Computed values

- VTaO4 [F222, orthorhombic]: r²SCAN (remark: not the ground state) formation energy -2.87 eV/atom
- Ga4NAs3 [Cm, monoclinic]: vdW-DF-C09 volume 20.0 Å³/atom
- lanthanum zirconate [C2/m, monoclinic]: r²SCAN volume 18.2 Å³/atom [expt.: La2Zr2O7 (Fd-3m): volume = 14.26 Å³/atom (diffraction)]
- NbCu2 [I4/mmm, tetragonal]: PBEsol resistivity times mean free path, ρλ (mean over directions) 5.955 10⁻¹⁶ Ω m², resistivity times mean free path, ρλ (in the basal plane) 5.250 10⁻¹⁶ Ω m², resistivity times mean free path, ρλ (along c) 8.139 10⁻¹⁶ Ω m², Poisson's ratio (Hill average) 0.344, longitudinal speed of sound in a polycrystal 5.310 km/s, transverse speed of sound in a polycrystal 2.590 km/s